{"formula": "lanthanum hydride oxide (LaHO)", "sg": "#129", "case": "conduction-band electrons", "xc": "HSE06 + SOC", "(PF/τ)_max (600 K) [×10¹⁰ W/(m K² s)]": 15, "(PF/τ)_max (900 K) [×10¹⁰ W/(m K² s)]": 30}
{"formula": "Mn(CO3)(O2)", "sg": "#1", "xc": "r²SCAN+U+rVV10 shifted to the HSE06 gap", "RI at 589 nm (vibration direction 22° from a)": 1.76, "n (λ = 589 nm, E at 49° to b)": 1.88, "refractive index at 589 nm at 35° to the c axis": 2.59}
{"formula": "ZB indium monophosphide", "case": "fluorine at an interstitial site (F_{i})", "xc": "HSE06 hybrid DFT", "transition level ε(+/-) measured from the VBM [eV]": 0.26, "transition level ε(+/-) measured down from the CBM [eV]": 1.15}
{"formula": "zirconium(IV) molybdate (ZrMo2O8)", "sg": "#12", "case": "aluminum on the zirconium site (Al_{Zr})", "xc": "r²SCAN+rVV10 with HSE06 band edges", "remark": "further charges may be stable", "transition level ε(3+/-) measured from the VBM [eV]": 1.04, "transition level ε(3+/-) measured down from the CBM [eV]": 3.25}
{"formula": "HgMnSe2", "sg": "#166", "xc": "r²SCAN+rVV10", "electric field gradient Vzz at Hg [×10²¹ V/m²]": 0.10, "Hg quadrupolar asymmetry parameter ηQ": 0.00, "absolute value of eQV_zz/h at the mercury nucleus [MHz]": 0.926, "highest nuclear quadrupole resonance frequency of mercury [MHz]": 0.463, "electric field gradient Vzz at Se [×10²¹ V/m²]": -0.30}
{"formula": "magnesium orthovanadate (Mg3V2O8)", "sg": "#166", "case": "missing oxygen atom (Va_{O}), Wyckoff site 18h, x = 0.15, y = 0.85, z = 0.58", "xc": "HSE06 hybrid DFT", "remark": "further charges may be stable", "transition level ε(2+/+) measured from the VBM [eV]": 2.11, "transition level ε(2+/+) measured down from the CBM [eV]": 2.86, "transition level ε(+/0) measured down from the CBM [eV]": 1.53}
{"formula": "SrCa2Au2", "sg": "#36", "xc": "r2SCAN meta-GGA", "lowest plasmon energy [eV]": 3.29, "spectral width of the transmission window above the plasmon [eV]": 0.00}
{"formula": "ZnSb2O6", "sg": "P42/mnm", "measured": "band gap 3.31 eV (single crystal, 295 K, UV-vis absorption edge)", "xc": "revTPSS", "calculated electronic band gap [eV]": 0.97}
{"formula": "BaCl2·H2O", "sg": "#62", "case": "conduction-band electrons", "xc": "HSE06 + SOC", "(S²σ/τ)_max at T = 300 K subject to abs(S) ≥ 100 μV/K [×10¹⁰ W/(m K² s)]": 2.7, "(S²σ/τ)_max at T = 600 K subject to abs(S) ≥ 100 μV/K [×10¹⁰ W/(m K² s)]": 9.5}
{"formula": "Ge3Te2Se", "sg": "P3m1", "xc": "r²SCAN + SOC", "remark": "The undoped crystal's own electrons and holes change the coefficient by 10 μV/K or more up to 10¹⁸ per cm³ at 600 K and up to 10¹⁹ at 900 K, and the second set's often at heavier doping and lower temperature too. Those values, of which some even have their sign reversed, hang on the gap, and on giving electrons and holes the same relaxation time. r2SCAN usually makes a gap too narrow. HSE06 gives these bands a gap of 0.57 eV", "intrinsic a-axis thermopower at 900 K [μV/K]": -35}
{"formula": "Sr6Y2Al4O15", "sg": "#5", "case": "at T = 300 K", "xc": "r2SCAN meta-GGA", "frequency at 50% cumulative lattice thermal conductivity for 100 nm grains [cm-1]": 89}
{"formula": "CuNb3O8", "sg": "#14", "case": "at the r²SCAN equilibrium geometry", "measured": "smallest direct gap 1.45 eV (powder, optical absorption edge)", "xc": "G0W0 from PBE", "calculated Eg (direct) [eV]": 1.53}
{"formula": "SrCa2Ge", "sg": "#63", "xc": "r2SCAN meta-GGA", "magnetic moment [μB per atom]": 0.01}
{"formula": "Ag6Au2Sb", "sg": "#71", "case": "Mössbauer hyperfine parameters of 197Au", "xc": "r2SCAN meta-GGA", "quadrupole splitting ΔEQ of Au [mm/s]": 0.31, "electric field gradient Vzz at Au [×10²¹ V/m²]": 2.86, "Au quadrupolar asymmetry parameter ηQ": 0.22}
{"formula": "beryllium monosulfide (BeS)", "sg": "#186", "case": "valence-band holes", "xc": "HSE06 + SOC", "Seebeck coefficient S at T = 300 K and doping concentration 1e+18 cm⁻³ [μV/K]": 523, "Seebeck coefficient S at T = 300 K and doping concentration 1e+19 cm⁻³ [μV/K]": 328, "Seebeck coefficient S at T = 300 K and doping concentration 1e+20 cm⁻³ [μV/K]": 162, "Seebeck coefficient S at T = 300 K and doping concentration 1e+21 cm⁻³ [μV/K]": 70}
{"formula": "Tb6FeBi2", "sg": "#189", "xc": "r²SCAN+rVV10", "energy above the convex hull [meV atom⁻¹]": 19}
{"formula": "Ba2GaAl", "sg": "R3m", "xc": "r²SCAN+rVV10", "magnetic moment [μB per atom]": 0.00}
{"formula": "Rb2Pt2Cd", "sg": "#166", "xc": "r²SCAN+rVV10", "electric field gradient Vzz at Pt [×10²¹ V/m²]": 18.8, "Pt quadrupolar asymmetry parameter ηQ": 0.00}
{"formula": "Co3Rh2", "sg": "#71", "xc": "r²SCAN + SOC", "anisotropy constant K [MJ/m³]": 0.24, "MCA energy [meV per magnetic atom]": 0.031, "anisotropy field [T]": 0.41, "magnetic hardness parameter": 0.37, "theoretical (BH)_max [kJ/m³]": 353}
{"formula": "Ag2HgGeTe3S", "sg": "#8", "case": "missing tellurium atom (v_{Te}), 4b (0.38, 0.27, 0.28)", "xc": "HSE06 hybrid DFT", "transition level ε(0/-) measured from the VBM [eV]": 0.60, "transition level ε(0/-) measured down from the CBM [eV]": 0.15, "transition level ε(-/2-) measured from the VBM [eV]": 0.61, "transition level ε(-/2-) measured down from the CBM [eV]": 0.14}
{"formula": "Y2ScIn", "sg": "#123", "xc": "r2SCAN meta-GGA", "elastic constant C66 [GPa]": 20.5}
{"formula": "YRh5 on CdSe(000-1)", "xc": "r²SCAN with HSE06 band edges", "remark": "this method failed its lab check", "electron barrier height [eV]": 0.01}
{"formula": "K2Cd2IrO6", "sg": "#12", "xc": "r²SCAN + SOC", "Ir orbital moment for magnetization along [0.56 0 1] [μ_B]": -0.022, "Ir orbital moment for magnetization along [1 0 −0.20] [μ_B]": 0.006}
{"formula": "Fe4RhIr", "sg": "C2/m", "xc": "r2SCAN meta-GGA", "Rh quadrupolar asymmetry parameter ηQ": 0.04, "electric field gradient Vzz at Ir [×10²¹ V/m²]": 1.94, "Ir quadrupolar asymmetry parameter ηQ": 0.47, "absolute value of eQV_zz/h at the iridium nucleus [MHz]": 38.3, "highest nuclear quadrupole resonance frequency of iridium [MHz]": 19.8}